Cu2InSb(11-20) surface (space group P-6m2, no. 187), 6.3 Å thin film by r2SCAN+rVV10 → specific surface energy 1.1 J/m²
bcc tantalum(110) surface, 16.4 Å thin film by PBE → WF 4.7 eV; vs observed: work function = 4.8 eV (single crystal, (110) face, linear temperature fit extrapolated to 0 K, thermionic emission)
GeBi2Te4 (space group R-3m, no. 166), 2D form, 2-layer stack by HSE06 → ionisation energy 5.2 eV
cubic strontium fluoride(311) surface (space group Fm-3m, no. 225), 10.4 Å thin film by PBE0@PBE → ionisation energy 9.1 eV; vs observed: SrF2 (Fm-3m): ionisation energy = 10.96 eV (printed as work function, counted from valence band top)
MgBC (space group P-6m2, no. 187), substitutional Cl impurity at the B site (Cl_B), 25% Cl doping by PBEsol (remark: doubtful: the average over energy may be far from the value at the Fermi level itself, and can even change the other way) → D(E) averaged from about 0.4 eV below to about 0.4 eV above EF 0.007 states/eV per atom
B3 beryllium telluride by PBE0@PBE → computed maximum bandgap in the neighbourhood of the Fermi energy 3.311 eV, computed occupied-unoccupied gap 3.311 eV; vs observed: band gap = 2.7 eV (zincblende)
Ni2Co2Fe, (100)-cut slab, thickness ≈ 11 Å, indices referred to the ordered cell by PBE → net spin moment 1.5 Bohr magnetons per atom
Si2CGe (space group R3m, no. 160), neutral Ge-on-C antisite (Ge_C), 28-atom simulation cell by PBE → average nearest-neighbor outward relaxation at the defect site 0.324 Å, maximum host-atom displacement 0.426 Å
ordered In0.5Al0.5P0.5As0.5 (space group Pm, no. 6) by r2SCAN → computed maximum bandgap in the neighbourhood of the Fermi energy 1.486 eV, computed occupied-unoccupied gap 1.486 eV
CsCaBrCl2 (space group P4/mmm) by PBEsol (remark: doubtful: it includes the strain energy of another functional's geometry) → enthalpy of mixing ΔH_mix from the Pm-3m end members CsCaBr3 and CsCaCl3 2.593 meV/atom
Be3CdS2Te2 (space group R3m) by PBE → a 3.918 Å, unit cell dimension c 38.64 Å, volumetric mass density 4.449 g/cm^3, average nearest-neighbor distance 2.323 Å, minimum interatomic distance 2.076 Å
CuAl, (11-20)-cut slab, film thickness ~8 Å, {110}-oriented with respect to the parent cubic axes by PBEsol → a 4.376 Å, b 4.773 Å, average nearest-neighbor distance 2.537 Å, out-of-plane distance between the outermost atoms 7.019 Å
AlGa3O6 (space group Cm) by revPBE+D3 → ΔHf -2.1 eV atom⁻¹
wurtzite indium arsenide(10-10) surface (space group P63mc, no. 186), 7.4 Å thin film by PBEsol+D3 → specific surface energy 0.6 J/m²; vs observed: InAs (F-43m): surface energy = 0.43 J/m² (single crystal, (110) face, indentation)
Nb3Sn, (111) film, about 7 Å thick, with Au for the outermost Sn by rVV10 → WF 4.8 eV
C2Si3 (space group Cm, no. 8) by PBEsol+D3(BJ) → D(E) averaged from about 0.4 eV below to about 0.4 eV above EF 0.123 states/eV per atom